Computed values

[N12] RuIr2Co in I4/mmm, (100) surface, 5.6 Å film (remark: doubtful: the cells may be in different spin or electronic states, so their differences needn't come from the stated change): spin polarization around the Fermi energy = -1.54 %, highest spin magnetic moment among all atomic sites = 0.909 Bohr magnetons
[r2SCAN] L12 Pt3Sn in Pm-3m, cubic, aluminum replacing tin, 1 in 8: a = 4.009 Å, mean dopant-site bond length (CN = 12) = 2.784 Å, lattice volume change on a per-atom basis = -1.174 %
[HISS] CsPSSe2 in Immm, orthorhombic: calculated bandgap = 2.8 eV
[PBEsol] Pt2Ni3Sn4 in P3m1, (11-20) surface, 6.2 Å film: electron work function = 4.6 eV
[HSEsol] Nb3Se4 in P6_3/m, hexagonal, rhodium replacing niobium, 1 in 12: density of states within about 0.4 eV of the Fermi energy = 0.245 states/eV per atom
[r2SCAN] Sc5Fe in P-1, triclinic: V/N = 22 Å³/atom
[BLYP+D3(BJ)] InGa6P7 in R3m, rhombohedral, neutral vacancy on the gallium sublattice (site 6 of 6), 42-atom cell (remark: doubtful: the moment doesn't fit the electron count, so bands are partly filled on this k-mesh): total magnetization of the cell = 1.665 Bohr magnetons, highest spin magnetic moment among all atomic sites = 0.350 Bohr magnetons
[r2SCAN] BaNiF6 in R-3m, (11-20) surface, 11.0 Å film: ionization potential = 9.0 eV
[r2SCAN-L] Ta4Nb4AsP7 in Cm, monoclinic: density of states within about 0.4 eV of the Fermi energy = 0.210 states/eV per atom
[PET-OMAD-S (machine-learned potential)] Nb6Mo5Rh in C2/m, monoclinic, neutral vacancy on the niobium sublattice (next to 6 Mo and 2 Rh), 24-atom cell, from the pure elements: defect formation enthalpy ΔHf = 3.9 eV
[HSE06] ordered Ta0.5Nb1.5C in Pmn2_1, orthorhombic, neutral vacancy on the niobium sublattice (site 1 of 3), 24-atom cell, from the pure elements (remark: doubtful: it includes the strain energy of another functional's geometry): defect formation enthalpy ΔHf = 5.6 eV
[r2SCAN+rVV10] Nb4Au in C2/m, (001) surface, 10.8 Å film: density of states within about 0.2 eV of the Fermi energy = 1.012 states/eV per atom
[HSE06] TaPd3 in Pmmn, orthorhombic, (1 0 0) slab, 9.1 Å film: density of states within about 0.2 eV of the Fermi energy = 0.546 states/eV per atom
[PBEsol+DMFT] TiCo2Pt in P4/mmm, tetragonal, neutral cobalt antisite on the platinum site, 32-atom cell: maximum dynamically screened moment of a d shell in the paramagnetic state = 0.451 Bohr magnetons, instantaneous d-shell moment (maximum over sites) = 1.600 Bohr magnetons
[PBEsol] SnSi3C2Ge2 in Fmm2, orthorhombic, neutral silicon self-interstitial, 32-atom cell, from the pure elements: defect formation enthalpy ΔHf = 1.8 eV
[SG4] FrICl2 in R-3m: hole conductivity effective mass (directional harmonic mean) = 1.505 mₑ, GH = 5.33 GPa, VRH-averaged elastic modulus E = 13.33 GPa, single-crystal elastic constant C11 = 16.20 GPa, single-crystal elastic constant C12 = 6.09 GPa
[HSE06+D3(BJ)] AsP in P2/m, sheet, 2 layers: calculated bandgap = 1.5 eV [experimental value: bulk AsP (alloy, Cmce): band gap = 0.23 eV (FTIR absorption)]
[r2SCAN] Fe2Pd3Ni, slab cut parallel to the (100) plane, about 12 Å thick ({112} on the underlying tetragonal axes), with Ru for the outermost Fe: magnetic moment per atom = 1.4 Bohr magnetons per atom
[r2SCAN] TiSnS2Se2 in P3m1: calculated maximum gap around the Fermi energy = 0.348 eV, calculated highest occupied to lowest unoccupied eigenvalue gap = 0.348 eV
[r2SCAN] BaO6Cl2 in Fdd2, orthorhombic, nitrogen replacing oxygen (site 2 of 3), 1 in 24: substitutional energy = 4.4 eV
[HSE06] MgVI4, neutral I vacancy (next to 1 Mg and 2 V) in a sheet, 36-atom cell: thickness t measured between outermost atomic centres = 3.380 Å, average displacement of first-nearest-neighbor atoms away from the defect site = 0.053 Å, largest atomic shift in the host crystal = 0.192 Å
[HISS] Fe2P2O7, slab cut parallel to the (010) plane, about 12 Å thick, with Co for the outermost Fe: highest spin magnetic moment among all atomic sites = 3.561 Bohr magnetons
[optB88-vdW] Ti2VO6 in Pnnm: density of states within about 0.4 eV of the Fermi energy = 0.268 states/eV per atom, spin polarization around the Fermi energy = 87.66 %, highest spin magnetic moment among all atomic sites = 0.860 Bohr magnetons
[r2SCAN] Ti3CoZn2 in P4/mmm, tetragonal, (1 1 0) slab, 8.5 Å film: magnetic moment per atom = 0.3 Bohr magnetons per atom